Computed values

| Compound | Symmetry | Case | Theory | Volume per atom [A^3/atom] | experiment |
|---|---|---|---|---|---|
| Zn₂AuBa | R3m, #160 | - | HSE06 | 26 | - |
| CsCd2GaSe4 | I-42m | - | HSE06 | 30 | - |
| BiIn₂Au₂Sb | R3m, #160 | - | HSE06 | 26 | - |
| BeLiSb | P6₃mc, #186 | - | PBEsol | 17 | volume 16.78 Å³/atom (diffraction) |
| CdGeO₃ | R-3c, #167 | - | PBEsol | 10 | CdGeO3 (C2/c): volume 13.41 Å³/atom (diffraction) |
| Ti3Pt3Ge2C | I-4m2 | - | WC | 16 | - |
| Ga₃AgBa | I4mm, #107 | - | optB88-vdW | 23 | - |
| Pd₂PtTi | P4/mmm, #123 | - | HSE06 | 15 | - |
| Sc6Ag4AlIn | I4/mmm | - | r²SCAN+rVV10 | 20 | - |
| LuScTi2O7 | C2 | - | r2SCAN | 14 | - |
| Ti3Au2NiGaAl2 | Amm2 | - | HSE12s | 15 | - |
| GaNi₂La₂As | P-6m2, #187 | - | r2SCAN | 21 | - |
| ScLiC | F-43m, #216 | -2% [111] uniaxial strain | r2SCAN | 12 | - |
| VNa₃O₈ | I-42m, #121 | - | PBEsol | 12 | - |
| Ta3Si2 | P4/mbm | - | r²SCAN+D3(BJ) | 15 | - |
| Pb2LaNbO6 | I4/m | - | PBEsol | 15 | - |
| beta-NaFeO2-type ZnGeN₂ | - | -2% [100] uniaxial strain | PBEsol | 11 | unstrained ZnGeN2 (Pna21): volume 11.40 Å³/atom (diffraction) |
| VTa₅C₃ | P3m1, #156 | - | PBEsol | 13 | - |
| NiPtCoMn | Pmmm, #47 | +0.75% biaxial strain parallel to (001) | MACE-MPA-0 (machine-learned potential) | 13 | - |
| RuHfSc₄ | P4/mmm, #123 | - | r²SCAN+rVV10 | 22 | - |
| ordered Zn₀.₇₅Hg₀.₂₅Sn₂ | Pm-3m, #221 | - | r2SCAN | 26 | - |
| Ga₄TeSeS₂ | Cm, #8 | - | PET-OMAD-S+D3(BJ) (machine-learned potential) | 23 | - |
| TiZrGe | P4/nmm, #129 | - | PBEsol | 18 | - |
| SnAgCu | R-3m, #166 | - | HSE06 | 20 | - |
| In₃BP₃As | R3m, #160 | - | r²SCAN+D3(BJ)-ATM | 23 | - |
| Hf6Al3CN2 | C2/m | - | HSE12s | 16 | - |
| CuMgF₄ | P2₁/c, #14 | - | SevenNet-l3i5 (machine-learned potential) | 12 | - |
| Sn₂AgMgSr | F222, #22 | - | MS-PBEl | 27 | - |
| SnIn₂I₄ | C2/m, #12 | at 1 GPa | r2SCAN | 38 | - |
| Ga₃AlS₂Se₄ | Cm, #8 | - | r2SCAN | 28 | - |
| NaMoCl6 | R-3 | +1% uniaxial strain along [0001] | LDA | 22 | - |
| Pt₂Ta₅ | I4/mmm, #139 | - | HISS | 17 | - |